Compound; Symmetry; Theory; Computed bandgap [eV]; experiment
Mg₂Ga₂C₅N₁₀; C2/c; r2SCANh; 4.15; -
MgSi₄C₄; R-3m; an optimally tuned hybrid; 2.52; -
Ba3Sn2O5S2; I4/mmm; DD-RSH-CAM with spin-orbit coupling; 2.18; -
W₃O₈; P2₁; r2SCAN+U; 1.33; -
Ga₂₄Zn₇O₄N₂₆; Imm2; DFT-HSE06; 2.21; -
Hf₂GaSbO₈; Immm; DD-RSH-CAM with spin-orbit coupling; 5.17; -
Al₂Au₂SrBa₂O₅; I2₁2₁2₁; G0W0 with spin-orbit coupling; 3.06; -
TaCaBaN₃; Cc; DFT-HSE06; 3.42; -
Pd2HfS6; P-3m1; DFT-HSE06; 0.57; -
SnIn₃MgP₅; Cm; DD-r2SCANH with spin-orbit coupling; 1.38; -
ordered In₀.₅Al₀.₅P; P-4m2; r2SCAN+rVV10; 1.76; In0.5Al0.5P (zincblende random alloy, F-43m): smallest direct gap = 2.6 eV (film, low-temperature optical absorption)
AlAsO4; P2/c; DFT-HSE06; 4.68; -
VMnO₃-II; -; DFT-r2SCAN; 0.00; -
PdAs2Te2; R-3m; rev-vdW-DF2; 0.00; -
ZnSnTe2; R3m; DFT-HSE06; 0.84; -
Bi12TiO20; I23; DFT-HSE06; 3.63; optical gap = 2.9 eV (sillenite, approximate absorption edge)